Computed values

Compound & Symmetry & System & Theory & Result & expt. \\
\hline
Pd-Sn compound PdSn$_{2}$ & Fm$\bar{3}$m & - & PET-OMAD-S (machine-learned potential) & ν$_{VRH}$ 0.422; v$_{L}$ (polycrystal) 3.530 km/s; transverse elastic wave velocity in the polycrystal 1.294 km/s; elastic Debye temperature θ$_{D}$ 155.4 K & PdSn2 (tetragonal, I41/acd): Debye temperature 172.2 K (calorimetric, low-temperature heat capacity) \\
LiCu$_{2}$Si (lithium copper silicide) & Fm$\bar{3}$m & P = 15 GPa & PET-OMAD-S (machine-learned potential) & bulk elastic modulus 176 GPa & - \\
ZrTaHf2 & Fm-3m & - & r²SCAN & calculated band gap 0.00 eV & - \\
CdBeSSe & P$\bar{4}$m2 & - & TASK & m$_{h}$* (harmonic average over directions) 0.474 m₀ & - \\
Mg-Cu-In compound Mg$_{3}$Cu$_{2}$In & P4/mmm & -1.5% equibiaxial strain in (001) & HSE06 & calculated band gap 0.00 eV & - \\
ordered InAs$_{0.2}$Sb$_{0.8}$ & I$\bar{4}$m2 & - & PET-OMAD-S (machine-learned potential) & bulk elastic modulus 43 GPa & - \\
Mg-Al compound MgAl$_{4}$ & I4/m & - & LDA & cell volume per atom 16.8 Å^3/atom & - \\
Hg4CdSe2Te3 & Imm2 & - & SOGGA & lowest Γ-point phonon frequency excluding acoustic modes (imaginary reported as negative) 15.89 cm-1 & - \\
ScGaN2 & Cm & -2% uniaxial strain along [010] & TASK & calculated band gap 3.24 eV & - \\
ordered In$_{0.5}$Al$_{0.5}$N & R3m & -1.5% equibiaxial strain in (10$\bar{1}$0) & vdW-DF-C09 & calculated band gap 1.04 eV & In0.5Al0.5N (alloy, wurtzite, P63mc): optical gap 2.56 eV (film, sputtered on sapphire, degenerate n-type 10^20-10^21 cm-3, Burstein-Moss shifted) \\
zinc tungsten oxide (ZnWO$_{4}$) & P2/c & +2.4% [001] uniaxial strain & LDA & calculated band gap 2.83 eV & - \\
Nb-Zn-Ga compound NbZn$_{2}$Ga & P4/mmm & - & PET-OMat-S (machine-learned potential) & single-crystal elastic constant C44 79.34 GPa; ν$_{VRH}$ 0.246; v$_{L}$ (polycrystal) 5.278 km/s; transverse elastic wave velocity in the polycrystal 3.064 km/s; elastic Debye temperature θ$_{D}$ 406.4 K & - \\